Calculated properties

FeRu<sub>2</sub>Si (#225), (110) face, t<sub>film</sub> = 8.3 Å / DFT (PBEsol) / average DOS within approximately ±0.2 eV of the Fermi level 0.878 states/eV per atom / near-E<sub>F</sub> spin polarization 10.85 % / maximum site-projected spin moment 2.955 Bohr magnetons
ZrSiC<sub>2</sub> (#26), (010) face, t<sub>film</sub> = 6.2 Å / DFT (PBEsol) / ionisation energy 3.9 eV
GaInTe<sub>2</sub> (#23) / DFT-LDA / average volume per atom 28 Å³ per atom
A-lanthanum oxide / DFT (PBEsol) / theoretical electronic band gap 3.8 eV [measured: band gap = 5.4 eV (single crystal, optical absorption edge)]
tetragonal titanium hydride, (101) face, t<sub>film</sub> = 7.6 Å / DFT (PBE) / work function Φ 4.1 eV
NiCoB (#69), (110) face, t<sub>film</sub> = 7.1 Å / DFT (PBEsol) / surface energy 2.9 J m⁻²
Nb<sub>2</sub>TiHf<sub>3</sub>N<sub>6</sub> (#12), (100) face, t<sub>film</sub> = 13.4 Å / DFT (PBE) / mean NN distance 2.176 Å / extent of the slab's atomic coordinates along the surface normal 11.45 Å / shortest interatomic distance 2.113 Å
dhcp K (P63/mmc) / DFT (PBEsol) / average DOS within approximately ±0.2 eV of the Fermi level 0.796 states/eV per atom / average Fermi velocity 7.771 10⁵ m/s
Al2PAs (R3m), (11-20) surface, 6.0 Å film / PBE+D3 / conduction band minimum below the vacuum level 5.1 eV
SnSiO<sub>4</sub> (#113) / HSE06@PBE / theoretical electronic band gap 4.0 eV
V2MoO8 (Cm), sheet, 2 layers / r2SCAN+rVV10 / directionally averaged hole effective mass (harmonic mean) 6.939 m₀
PdNiGeSi (Pm), Bi substituting for Ge (next to 2 Ge, 2 Ni and 4 Pd), 1 in 8 / DFT (PBE) / average DOS within approximately ±0.4 eV of the Fermi level 0.316 states/eV per atom